Q: What does PBE+D4 give for a neutral Cd vacancy (next to 8 Cd) in NaCd3 (space group Fm-3m) (32-atom cell)?
A: The mean density of states in a window of roughly ±0.4 eV centred on EF is 0.339 states/eV per atom.

Task: estimate the DFT-PBE result for Al4CoNiRu2 (space group R-3m).
Answer: mean density of states in a window of roughly ±0.4 eV centred on EF 0.270 states/eV per atom

Task: estimate the DFT (LDA) result for As replacing C (As_C) (next to 3 Nb and 1 Si) in C2NbSi (space group P6_3mc) (1 in 16).
Answer: mean density of states in a window of roughly ±0.4 eV centred on EF 0.400 states/eV per atom

Q: What does DFT-PBEsol give for a neutral Y vacancy in YTaW4 (space group F-43m) (24-atom cell)?
A: The mean density of states in a window of roughly ±0.4 eV centred on EF is 0.684 states/eV per atom.

Task: estimate the DFT-PBE result for P substituting for C in Ti5C2N3 (space group C2/m) (1 in 6).
Answer: mean density of states in a window of roughly ±0.4 eV centred on EF 0.361 states/eV per atom

Q: What does revPBE give for C substituting for N (next to 3 Mo and 3 Ta) in TaMo3N4 (space group P-6m2) (25% C)?
A: The mean density of states in a window of roughly ±0.4 eV centred on EF is 0.369 states/eV per atom.

Q: What does DFT-PBE give for P replacing Si (P_Si) (site 8 of 8) in C7GeSi8 (space group Pm) (12.5% P) (remark: doubtful)?
A: The mean density of states in a window of roughly ±0.4 eV centred on EF is 0.168 states/eV per atom.

Q: What does TPSS give for ScTi2N3 (space group Immm)?
A: The mean density of states in a window of roughly ±0.4 eV centred on EF is 0.353 states/eV per atom.

Q: What does DFT-PBE give for Ga substituting for Ni (site 1 of 2) in PtNi3Al4 (space group P4/mmm) (1 in 12)?
A: The mean density of states in a window of roughly ±0.4 eV centred on EF is 0.346 states/eV per atom.

Task: estimate the DFT-PBEsol result for Pt3Sc2Si2 (space group Pbam).
Answer: mean density of states in a window of roughly ±0.4 eV centred on EF 0.224 states/eV per atom

Task: estimate the DFT-PBE result for a neutral Ta vacancy in Ta2Si (space group I4/mcm) (24-atom cell).
Answer: mean density of states in a window of roughly ±0.4 eV centred on EF 0.561 states/eV per atom

Task: estimate the optB88-vdW result for Cd replacing Ag (Cd_Ag) in AgAu (space group R-3m) (1 in 16).
Answer: mean density of states in a window of roughly ±0.4 eV centred on EF 0.267 states/eV per atom

Q: What does DFT-PBEsol give for Ga substituting for Al in Hf4Al3 (space group Cmmm) (1 in 12)?
A: The mean density of states in a window of roughly ±0.4 eV centred on EF is 0.482 states/eV per atom.

Task: estimate the DFT-PBE result for a neutral C vacancy in LaB4C2 (space group Amm2) (28-atom cell).
Answer: mean density of states in a window of roughly ±0.4 eV centred on EF 0.149 states/eV per atom

Task: estimate the DFT-PBE result for KPb (space group P4/mmm).
Answer: mean density of states in a window of roughly ±0.4 eV centred on EF 0.783 states/eV per atom

Q: What does DFT-PBE give for FFeO3Sr2 (space group P4/nmm) (remark: doubtful)?
A: The mean density of states in a window of roughly ±0.4 eV centred on EF is 0.281 states/eV per atom and the spin polarization near the Fermi level is -61.37 %.

Task: estimate the DFT-PBE result for Sn replacing Si (Sn_Si) (next to 2 Pd, 4 Pt and 2 Si) in PdPtSi2 (space group Pmc2_1) (under +2.4% of biaxial strain in the (010) plane (on the ordered crystal's own axes), 6.25% Sn).
Answer: mean density of states in a window of roughly ±0.4 eV centred on EF 0.273 states/eV per atom

Q: What does rev-vdW-DF2 give for S2SeSnTeW (space group P3m1)?
A: The mean density of states in a window of roughly ±0.4 eV centred on EF is 0.248 states/eV per atom.

Task: estimate the r2SCAN+rVV10 result for a neutral Al-on-Co antisite (site 2 of 3) in RuCo5Al6 (space group P4/mmm) (24-atom cell).
Answer: mean density of states in a window of roughly ±0.4 eV centred on EF 0.333 states/eV per atom, spin polarization near the Fermi level 34.14 %, total spin moment per cell 2.984 μB and maximum local spin moment 0.735 μB

Q: What does GFN1-xTB (tight binding) give for Si5C2Ge3 (space group Cm)?
A: The mean density of states in a window of roughly ±0.4 eV centred on EF is 0.058 states/eV per atom.

Task: estimate the DFT-PBE result for a neutral Sn vacancy (V_Sn) in Se4SnTa (space group P-3m1) (24-atom cell).
Answer: mean density of states in a window of roughly ±0.4 eV centred on EF 0.619 states/eV per atom

Q: What does DFT-PBE give for Ni3Pd (space group P4/mmm)?
A: The mean density of states in a window of roughly ±0.4 eV centred on EF is 1.543 states/eV per atom and the maximum local spin moment is 0.755 μB.

Q: What does DFT-PBEsol give for copper (space group Fm-3m)?
A: The mean density of states in a window of roughly ±0.4 eV centred on EF is 0.316 states/eV per atom, the Hill-averaged shear modulus GH is 58.44 GPa, the Hill Young's modulus EH is 156.8 GPa, the single-crystal elastic constant C11 is 203.9 GPa, the single-crystal elastic constant C12 is 145.6 GPa and the single-crystal elastic constant C44 is 92.81 GPa.
In the lab, Cu (Fm-3m) shows a shear modulus of 44 GPa (approximate value), a Young's modulus of 130 GPa (soft), a C11 of 168.4 GPa (single crystal, 300 K), a C12 of 121.4 GPa (A1, single crystal, 298 K, adiabatic) and a C44 of 75 GPa (from elastic measurements).

Q: What does DFT (LDA) give for sudovikovite (platinum diselenide) (remark: doubtful: the average over energy may be far from the value at the Fermi level itself, and can even change the other way)?
A: The mean density of states in a window of roughly ±0.4 eV centred on EF is 0.277 states/eV per atom.

Q: What does PW91 give for Au replacing Pd (Au_Pd) (next to 2 Pd, 2 Pt and 6 Si) in NiPd2PtSi4 (space group Pm) (25% Au)?
A: The mean density of states in a window of roughly ±0.4 eV centred on EF is 0.296 states/eV per atom.

Task: estimate the DFT-PBEsol result for Si replacing Al (Si_Al) (site 2 of 4) in Ag2Al9Cu (space group P4/mmm) (1 in 36).
Answer: mean density of states in a window of roughly ±0.4 eV centred on EF 0.364 states/eV per atom

Q: What does DFT (r2SCAN) give for Pb replacing Zr (Pb_Zr) (3-fold site) in MoN2Zr (space group P-6) (16.7% Pb)?
A: The mean density of states in a window of roughly ±0.4 eV centred on EF is 0.341 states/eV per atom.

Q: What does PBE+D3(BJ) give for ordered PtS0.5SeTe0.5 (space group Pm)?
A: The mean density of states in a window of roughly ±0.4 eV centred on EF is 0.288 states/eV per atom.

Task: estimate the DFT (LDA) result for Ga replacing Al (Ga_Al) in AlC2W3 (space group P6_3/mmc) (25% Ga).
Answer: mean density of states in a window of roughly ±0.4 eV centred on EF 0.607 states/eV per atom

Q: What does DFT-PBE give for ordered Ta0.5Nb0.5Mo0.5W0.5As4 (space group Cm)?
A: The mean density of states in a window of roughly ±0.4 eV centred on EF is 0.334 states/eV per atom.

Q: What does r2SCAN+rVV10 give for neutral antisite Ti on the Hf sublattice (Ti_Hf) in ordered Hf0.5Ti0.5SeTe (space group P3m1) (24-atom cell) (remark: doubtful)?
A: The mean density of states in a window of roughly ±0.4 eV centred on EF is 0.262 states/eV per atom.

Task: estimate the DFT-PBEsol result for Co replacing Ni (Co_Ni) (6-fold site) in FeLaNi4 (space group P-6m2) (8.33% Co).
Answer: mean density of states in a window of roughly ±0.4 eV centred on EF 1.110 states/eV per atom, spin polarization near the Fermi level -52.75 %, total spin moment per cell 12.36 μB and maximum local spin moment 2.522 μB